DFT results

formula; space group; system; method; remark; result; experimental value
ordered Mg0.75Cd0.25O; Imm2, no. 44; -; DFT (PBEsol); -; V/N 12.2 Å^3/atom; -
AgPt; P-6m2, no. 187; -; DFT (PBEsol); -; Θ_D (elastic) 271.3 K; -
Sr2Ag3NaS4; Cm, no. 8; -; r2SCAN meta-GGA; -; "average ε_∞ 5.522; direction-averaged n(0) 2.350"; -
MnCuYGe2; I-4m2, no. 119; -; HSE06 hybrid DFT; -; computed bandgap energy 0.00 eV; -
CrSnS2; R-3m; -; HSE06 hybrid DFT; not the ground state; "DOS within ~0.2 eV of E_F 0.126 states/eV per atom; degree of spin polarisation around E_F 3.41 %; highest spin magnetic moment among all atomic sites 2.932 μ_B"; -
Sn2Cd2As2PSb; C2, no. 5; -; PET-OMAD-S (machine-learned potential); -; ΔH_f -0.05 eV atom⁻¹; -
zinc-blende beryllium selenide; -; at p = 10 GPa; r2SCAN meta-GGA; -; "average ε_∞ 5.717; direction-averaged n(0) 2.391; birefringence Δn (n_e − n_o) 0.000"; BeSe (F-43m) at ambient pressure: electronic permittivity = 6.1
PtPdTiTe3Se3; R3, no. 146; -; r2SCAN+rVV10; doubtful: the gap is so narrow that the bands may be inverted; hole conductivity effective mass (directional harmonic mean) 0.947 m_0; -
InSe (indium(II) selenide); C2/m, no. 12; under biaxial strain of +0.75% in the (100) plane; DSH; -; computed bandgap energy 2.03 eV; unstrained InSe (phase not stated): band gap = 1.26 eV (bulk)
chalcopyrite CuBTe2; -; -; DFT (PBEsol); -; bulk modulus 79 GPa; -
Sc7InN8; I4/mmm; -; TASK; -; computed direct band gap 1.077 eV; -
Pb3Si4; R-3m; -; PET-MAD-S 1.6 (machine-learned potential); -; "single-crystal elastic constant C44 23.84 GPa; polycrystalline Poisson's ratio ν (Hill average) 0.291; v_L (polycrystal) 3.838 km s⁻¹; S-wave velocity of the polycrystalline material 2.082 km s⁻¹; Θ_D (elastic) 225.7 K"; -
AlInMgO4; R3m, no. 160; under uniaxial strain of +1% in the [0001] direction; MS0; -; "strain energy E_s 0.631 meV atom⁻¹; σ (uniaxial, tension positive) 2.100 GPa"; -
In2YKCl6; R3, no. 146; -; DFT (PBEsol); -; ΔH_f -1.67 eV atom⁻¹; -
YSc3S4; Pm-3m; -; mBEEF; -; ΔH_f -2.00 eV atom⁻¹; -
triclinic double perovskite strontium magnesium molybdenum oxide; -; -; r2SCAN meta-GGA; -; frequency of the lowest Γ-point optical mode (negative values denote imaginary frequencies) 33.52 cm-1; -
CV2; P-3m1, no. 164; under uniaxial strain of +1.2% in the [11-20] direction; MS-B86bl; -; "DOS within ~0.2 eV of E_F 0.500 states/eV per atom; average v_F 2.853 10⁵ m/s; strain energy E_s 2.572 meV atom⁻¹; σ (uniaxial, tension positive) -0.644 GPa"; -
In3BAl2Sb6; Pmm2, no. 25; -; r2SCAN meta-GGA; -; ΔH_f -0.05 eV atom⁻¹; -
Zn4CdSeTe4; R3m, no. 160; -; r2SCAN meta-GGA; without LO-TO splitting; highest optical phonon frequency at Γ 220 cm-1; -
CdAu2Sr; R-3m, no. 166; -; DFT (PBEsol); -; "DOS within ~0.2 eV of E_F 0.393 states/eV per atom; average v_F 8.557 10⁵ m/s; VRH shear modulus G 22.84 GPa; Hill Young's modulus E_H 59.92 GPa; single-crystal elastic constant C11 114.8 GPa; single-crystal elastic constant C12 62.26 GPa"; -
SnTi2PbO6; Amm2, no. 38; under biaxial strain of +3.6% in the (001) plane; HSE06 hybrid DFT; -; computed direct band gap 2.185 eV; -
PtPbO4; I4_1md, no. 109; -; r2SCAN-L; -; computed bandgap energy 0.36 eV; -
PtCo3; Pm-3m, no. 221; -; HSE06 hybrid DFT; -; ΔH_f -0.26 eV atom⁻¹; -
Zn2SnHgTe4; I-4, no. 82; -; r2SCAN+rVV10+SOC; doubtful: the gap is so narrow that the bands may be crossed or inverted; computed direct band gap 1.008 eV; -
AuPtRhZr; Pmmm, no. 47; -; DFT-LDA; -; frequency of the lowest Γ-point optical mode (negative values denote imaginary frequencies) 110.0 cm-1; -
HgBaSe2; Amm2, no. 38; -; EV93; -; hole conductivity effective mass (directional harmonic mean) 0.801 m_0; -
ZnTi2; P6_3/mmc, no. 194; -; r2SCAN+D3(BJ); doubtful: a missing or small moment may come from starting with too little spin, or none; ΔH_f -0.12 eV atom⁻¹; -
NiMoHf2; P4/mmm, no. 123; -; SCAN; -; "DOS within ~0.2 eV of E_F 0.802 states/eV per atom; average v_F 3.747 10⁵ m/s"; -
Ra2ScBiO6; Fm-3m; -; r2SCAN meta-GGA; -; "VRH shear modulus G 86.37 GPa; Hill Young's modulus E_H 213.1 GPa; polycrystalline Poisson's ratio ν (Hill average) 0.234; v_L (polycrystal) 5.334 km s⁻¹; S-wave velocity of the polycrystalline material 3.144 km s⁻¹"; -
SnGe2C2; Imm2, no. 44; -; r2SCAN meta-GGA; -; DOS within ~0.2 eV of E_F 0.158 states/eV per atom; -
Nb5TiN6; R32, no. 155; -; SevenNet-l3i5 (machine-learned potential); -; "single-crystal elastic constant C44 151.4 GPa; polycrystalline Poisson's ratio ν (Hill average) 0.258; v_L (polycrystal) 8.274 km s⁻¹; S-wave velocity of the polycrystalline material 4.722 km s⁻¹; Θ_D (elastic) 703.7 K"; -
C54 niobium disilicide; -; -; HISS; -; V/N 14.4 Å^3/atom; NbSi2 (P6222): volume = 14.60 Å³/atom (diffraction)